Calculated properties

compound; case; method; calculated smallest valence-to-conduction band gap at the same k-point [eV]; lab value
cubic BiAgCs2Br6; pressure: 6 GPa; DFT-r2SCAN; 2.687; BiAgCs2Br6 (Fm-3m): smallest direct gap 2.5 eV (film, optical absorption)